How well do first-principles methods describe HfGeTe (P4/nmm)?

Volume. Calculations give 21.64 Å³/atom with SevenNet-l3i5 (machine-learned potential), 21.15 Å³/atom with r2SCAN+rVV10, 21.25 Å³/atom with rev-vdW-DF2, 20.71 Å³/atom with PBEsol, 21.08 Å³/atom with MACE-MPA-0 (machine-learned potential), 23.57 Å³/atom with r2SCAN, 20.6 Å³/atom with TM, 22.3 Å³/atom with optB88-vdW, 21.23 Å³/atom with HSE06, 20.91 Å³/atom with MS-PBEl, 20.79 Å³/atom with PET-OMAD-S (machine-learned potential), 20.24 Å³/atom with LDA, 21.64 Å³/atom with PBE and 21.23 Å³/atom with r2SCAN+D4. Experiment gives 21.22 Å³/atom (diffraction).